ZnAs (P-1) by PET-OMat-S (machine-learned potential) → formation energy -0.12 eV/atom
In2GaAlAs4 (P-4m2) by PET-OMAD-S (machine-learned potential) → bulk modulus 59 GPa
tetragonal BaZnGa3 (I4mm) by r2SCAN+SOC → formation energy -0.45 eV/atom
rhombohedral BeCd2Zn5Se8 (R3m) by DFT (PBEsol) → volume 23.0 Å³/atom
orthorhombic Sr2ZnO3 (Immm) by rigid-ion Morse (force field) → bulk modulus 86 GPa
cubic W3Co (Pm-3n) by hybrid DFT (HSE06) → formation energy 0.25 eV/atom
tetragonal ordered Sc2Hf0.5Ti0.5In3 (I4/mmm), biaxially strained by +1.5% in the (001) plane by PET-OMat-S (machine-learned potential) (remark: without LO-TO splitting) → highest zone-center phonon frequency 229 cm-1
cubic MgLa2Al (Fm-3m), in the unit cell of MgY2Al by DFT (r2SCAN) (remark: without LO-TO splitting) → highest zone-center phonon frequency 246 cm-1
cubic InMgF3 (Pm-3m) by PET-MAD-S 1.6 (machine-learned potential) → shear modulus (Hill average) 36.98 GPa, Young's modulus (Hill average) 94.63 GPa, elastic constant C11 117.3 GPa, elastic constant C12 48.59 GPa, elastic constant C44 38.82 GPa, Poisson's ratio (Hill average) 0.280
BeCdSSe (Pmm2) by r2SCAN+rVV10 → hole mass (harmonic mean over directions) 0.396 m_e
trirutile nickel tantalate by DFT (r2SCAN) → volume 11.3 Å³/atom; vs experiment: volume 11.33 Å³/atom (diffraction)
Hg4Zn2S3Se3 (P3m1), -0.75% biaxial strain in the (0001) plane by DFT (r2SCAN) → strain normal to the (0001) plane 0.591 %
trigonal ordered Cs0.5Rb0.5Te0.5Se0.5 (P3m1) by hybrid DFT (HSE06) → lattice constant a 5.762 Å, lattice constant c 6.546 Å, density 3.749 g/cm³, mean distance to the nearest neighbour 3.128 Å
monoclinic Mg3SSeTe (Cm) by DFT (PBEsol) → lowest optical phonon at the zone centre (negative if imaginary) 58.73 cm⁻¹, mean electronic relative permittivity 4.967, long-wavelength refractive index (mean over directions) 2.229
monoclinic ordered YScSe0.5S1.5 (Pm) by hybrid DFT (HSE06) → formation energy -2.02 eV/atom
monoclinic Ti2Nb2N3 (C2/m) by DFT (PBEsol) → phonon-limited resistivity at 300 K 39.9 μΩ cm